First-principles data

Compound & Space group & Case & Method & Remark & Result & lab value \\
\hline
ULiBO$_{5}$ & P2$_{1}$/c, #14 & - & HSE06 hybrid DFT & - & calculated maximum bandgap in the neighbourhood of the Fermi energy 4.016 eV; calculated occupied-unoccupied gap 4.016 eV & - \\
Ge$_{7}$Si & P2$_{1}$/m, #11 & - & r²SCAN+rVV10 & - & calculated maximum bandgap in the neighbourhood of the Fermi energy 0.215 eV; calculated occupied-unoccupied gap 0.215 eV & - \\
CaHfN2 & R-3m & - & DFT (PBEsol) & - & calculated maximum bandgap in the neighbourhood of the Fermi energy 0.373 eV; calculated occupied-unoccupied gap 0.373 eV & - \\
Al$_{3}$PAs$_{2}$ & I$\bar{4}$m2, #119 & substitutional Ge impurity at the Al site (GeAl) (next to 2 As and 2 P), on 1 of 15 sublattice sites & HSE06 hybrid DFT & - & calculated maximum bandgap in the neighbourhood of the Fermi energy 1.967 eV; calculated occupied-unoccupied gap 0.000 eV & - \\
BaCaBiBr & R-3m & neutral Ca-on-Bi antisite, 32-atom cell & HSE06 hybrid DFT & - & calculated maximum bandgap in the neighbourhood of the Fermi energy 0.635 eV; calculated occupied-unoccupied gap 0.635 eV; net μ$_{spin}$ per cell 1 μB; highest spin magnetic moment among all atomic sites 0.199 μB & - \\
Ga$_{3}$Fe & P4$_{2}$/mnm, #136 & - & HSE06 hybrid DFT & - & calculated maximum bandgap in the neighbourhood of the Fermi energy 0.945 eV; calculated occupied-unoccupied gap 0.945 eV & - \\
Ag$_{3}$Na$_{2}$KP$_{2}$ & R$\bar{3}$m, #166 & neutral Na antisite on the K site (NaK), simulation box of 32 atoms & HISS & - & calculated maximum bandgap in the neighbourhood of the Fermi energy 1.053 eV; calculated occupied-unoccupied gap 1.053 eV & - \\
Ta2VO6 & P-31m & neutral H interstitial, 27-atom cell & HSE06 hybrid DFT & - & calculated maximum bandgap in the neighbourhood of the Fermi energy 1.534 eV; calculated occupied-unoccupied gap 1.534 eV; net μ$_{spin}$ per cell 8 μB; highest spin magnetic moment among all atomic sites 2.647 μB & - \\
Y2Se3 & C2/m & neutral Se vacancy (site 1 of 2), 30-atom cell & DD-r²SCANH & doubtful: the moment doesn't fit the electron count, so bands are partly filled on this k-mesh & calculated maximum bandgap in the neighbourhood of the Fermi energy 1.333 eV; calculated occupied-unoccupied gap 0.000 eV; net μ$_{spin}$ per cell 1.5 μB; highest spin magnetic moment among all atomic sites 0.102 μB & - \\
KH$_{4}$MnO$_{2}$Cl$_{3}$ & P$\bar{1}$, #2 & substitutional N impurity at the O site (NO) (site 2 of 2), on 1 of 8 sublattice sites & DFT (PBEsol) & - & calculated maximum bandgap in the neighbourhood of the Fermi energy 0.748 eV; calculated occupied-unoccupied gap 0.748 eV & - \\
BaS$_{3}$ & P2$_{1}$2$_{1}$2, #18 & - & HSE06 hybrid DFT & - & calculated maximum bandgap in the neighbourhood of the Fermi energy 2.086 eV; calculated occupied-unoccupied gap 2.086 eV & BaS3 (P-421m): band gap = 2.6 eV (film, 295 K, optical transmission) \\
Zn$_{7}$CdS$_{7}$Se & Pm, #6 & neutral vacancy on the S sublattice (VS) (site 4 of 7), simulation box of 32 atoms & r2SCAN meta-GGA & - & calculated maximum bandgap in the neighbourhood of the Fermi energy 1.896 eV; calculated occupied-unoccupied gap 1.896 eV & - \\
KCs$_{3}$S$_{2}$ & P$\bar{4}$m2, #115 & neutral vacancy on the Cs sublattice (VCs) (site 1 of 3), simulation box of 24 atoms & HSE06 hybrid DFT & doubtful: the k-mesh, or the interpolation on it, may be too coarse & calculated maximum bandgap in the neighbourhood of the Fermi energy 2.534 eV & - \\
Cr$_{2}$SrK$_{2}$O$_{8}$ & R$\bar{3}$m, #166 & - & GW (G₀W₀@r²SCAN) & - & calculated maximum bandgap in the neighbourhood of the Fermi energy 5.594 eV; calculated occupied-unoccupied gap 5.594 eV & - \\
α-Y$_{2}$NCl$_{3}$ & - & neutral vacancy on the Cl sublattice (VCl) (3-fold site), simulation box of 24 atoms & DFT (PBEsol) & - & calculated maximum bandgap in the neighbourhood of the Fermi energy 2.567 eV; calculated occupied-unoccupied gap 0.326 eV & - \\
CuRbCl$_{3}$ & C2/c, #15 & - & DFT-LDA & - & calculated maximum bandgap in the neighbourhood of the Fermi energy 2.859 eV; calculated occupied-unoccupied gap 0.448 eV & - \\